Simulation summary

Formula, Symmetry, Case, Theory, Result, measured
Fe₆PbSi, P4/mmm, -, r2SCAN, density 9.02 g/cm3; formation energy with respect to competing phases 247 meV/atom; energy of cohesion 4.31 eV/atom; total density of states (TDOS) at EF 0.46 per eV per atom, -
polonium dioxide (PoO₂), Fm3̄m, -, HSE06, calculated Eg 2.58 eV, -
GaAlSb2, R3m, Ca on Ga's site, "the study of a defect (r2SCAN, against HSE06's band edges)", "ΔEf of the defect at midgap under optimal growth conditions for its formation 1.84 eV; defect formation energy E_f (most stable site, EF at mid-gap, growth conditions favoring the defect) 1.84 eV", -
MgFeV(P2O7)2, P1, -, r2SCAN+U, bulk elastic modulus 69 GPa, -
LiUO3, R3c, -, HSE06, calculated Eg 3.72 eV, -
γ-TiAl, P4/mmm, -, PBEsol, E_f -0.40 eV/atom, formation enthalpy -72.7 kJ/mol
Ca₅MnO₆, C2/m, -, r2SCAN, rigidity modulus 74 GPa; elastic modulus (E) 185 GPa, -
Ag₃BiTe₄, R3m, -, r2SCAN+rVV10, calculated Eg 0.00 eV, -
CdSnBiSb, R3m, -, r2SCAN+rVV10, density 6.45 g/cm3; formation energy with respect to competing phases 129 meV/atom; energy of cohesion 2.45 eV/atom; total density of states (TDOS) at EF 0.28 per eV per atom, -
Sr₂SiS₄, P2₁, -, r2SCAN, mean atomic volume 24.8 Å^3/atom, -
Bi₇Ga₁₆CrS₃₂, I4, -, r2SCAN, density 4.43 g/cm3; energy of cohesion 3.57 eV/atom, -
EuPd₃B, Pm3̄m, -, r2SCAN+rVV10, net magnetization 0.00 μ_B/atom, -
CaBi4O8, P-1, -, r2SCAN, bulk elastic modulus 71 GPa, -
AgCuIn₂Te₂Se₂, C2, interstitial Ni atom, "the study of a defect (r2SCAN+rVV10, against HSE06's band edges)", ΔEf of the defect at midgap under optimal growth conditions for its formation 1.28 eV; interstitial E_f at EF = Eg/2 (elemental chemical potential) 1.26 eV, -
Mg₈Tl(201̄) slab, C2/m, -, r2SCAN, γ_surf 0.62 J/m^2, -
Cu₃Hg₂Ga₃Te₈, P4̄, -, r2SCAN+rVV10, density 6.58 g/cm3; formation energy with respect to competing phases 11 meV/atom; energy of cohesion 2.96 eV/atom, -
TiGe2O6, C2/c, (110) surface, r2SCAN+rVV10, γ_surf 0.79 J/m^2, -
YAsS, Pnma, -, r2SCAN+rVV10, density 5.26 g/cm3; formation energy with respect to competing phases -81 meV/atom; energy of cohesion 5.33 eV/atom; total density of states (TDOS) at EF 0.01 per eV per atom, -
cubic potassium cesium antimonide, -, -, r2SCAN+rVV10, net magnetization 0.00 μ_B/atom, -
BiScTe3, R3m, start: r²SCAN, G₀W₀@r2SCAN, minimum direct band gap Eg (G0W0 on r2SCAN) 1.46 eV; offset of the smallest direct gap above the band gap in G0W0 starting from r2SCAN 0.00 eV, -
BiMg₂O₄, P222₁, -, HSE06 with spin-orbit coupling, difference between the direct and fundamental band gaps (HSE06+SOC) 0.64 eV; SOC-induced band gap narrowing (HSE06) -0.02 eV, -
Ag₂In₂GeSe₆, Cc, -, r2SCAN+rVV10, density 5.73 g/cm3; formation energy with respect to competing phases 7 meV/atom; energy of cohesion 3.34 eV/atom, -
zinc silicate (Zn₂SiO₄), I4̄2d, -, DD-r2SCANH with spin-orbit coupling, offset of the lowest direct gap above the band gap computed with DD-r²SCANH 0.07 eV, -
KCrUO₆(NO₃), P2₁/c, -, r2SCAN, calculated Eg 2.48 eV, -
ThPSe, P4/nmm, -, r2SCAN, E_f -1.64 eV/atom, -
Ti₃Tc₂Pd(112̄0) slab, P3̄m1, -, r2SCAN, γ_surf 2.54 J/m^2, -
YSb3Te6, P21/m, -, r2SCAN+rVV10, rigidity modulus 12 GPa; elastic modulus (E) 32 GPa, -
Ag2MgSiSe4, I-42m, -, "HSE06 with spin-orbit coupling where it matters, at 300 K", density of states effective mass of holes calculated with the HSE06 hybrid functional 1.96 m_0, -
Ni₂TiSi, Fm3̄m, -, r2SCAN, density 6.78 g/cm3; formation energy with respect to competing phases 109 meV/atom; energy of cohesion 5.30 eV/atom; total density of states (TDOS) at EF 0.54 per eV per atom, -
CuCdGaS₃, Cm, substitutional N on the S site, "the study of a defect (r2SCAN, against HSE06's band edges)", "ΔEf of the defect at midgap under optimal growth conditions for its formation 2.07 eV; defect formation energy E_f (most stable site, EF at mid-gap, growth conditions favoring the defect) 1.79 eV", -
Pd₃Ge₄, R3̄m, -, r2SCAN, adsorption energy E_ads of H at the r2SCAN level -0.19 eV; adsorption energy of CO calculated with the r²SCAN functional -0.526 eV; ΔE(H*) − ΔE(CO*) computed with r2SCAN 0.33 eV, -
TiFe2Co5, Pbam, -, r2SCAN, net magnetization 1.62 μ_B/atom, -